formula  symmetry  system  theory  calculated minimum direct band gap [eV]  expt.
antifluorite sodium selenide  -  at a pressure of 1 GPa  HSE06@PBE  3.075  -
rock-salt magnesium selenide  -  at a pressure of 3 GPa  HSE06  3.940  MgSe (zinc blende, F-43m) at ambient pressure: band gap = 4.05 eV (300 K)
antiperovskite Sr3NSb  Pm-3m  +1.6% (111) biaxial strain  HSE06  0.932  unstrained Sr3NSb (Pm-3m): band gap = 1.15 eV (powder, diffuse reflectance)
lead metaantimonate (PbSb2O6)  P-31m  at a pressure of 6 GPa  HSE06  3.472  -
ZnSiN2  R3m  -1.5% biaxial strain in the (0001) plane  PBEsol+D3(BJ)  0.804  -
FeAs2  Pnnm  at 20 GPa  GW (G₀W₀@PBEsol)  0.773  -
2H-MoSSe  -  -  GW (G₀W₀@PBEsol)  2.027  -
rock-salt lithium fluoride  -  -  PW91  9.184  band gap = 13.6 eV (direct, at zone centre)
B1 strontium sulfide  -  at a pressure of 4 GPa  HSE06@PBE  3.844  SrS (NaCl structure, Fm-3m) at ambient pressure: smallest direct gap = 4.83 eV (2 K, at X)
AgGaTe2  I-42d  -  HSE06@PBE  1.101  band gap = 1.32 eV (chalcopyrite, direct)
Li2O  Fm-3m  -  PBE+D3  5.668  -
Ga2Al2P3As  P3m1  on the lattice of In2Al2P3As  HSE06  1.829  -
ZnTe  F-43m  at 1.5 GPa  PBE0@PBE  3.069  ZnTe (F-43m) at ambient pressure: band gap = 2.39 eV (2 K)
NaNCO  R3m  under biaxial strain of +1.5% in the (0001) plane, other dimensions fixed  r²SCAN  5.143  -
α-aluminum hydride  -  at a pressure of 5 GPa  GW (G₀W₀@PBE)  5.136  AlH3 (R-3c) at ambient pressure: optical gap = 3.72 eV (powder, UV-vis diffuse reflectance absorption edge)
B2PSb  P-4m2  at 2 GPa  PBEsol  0.635  -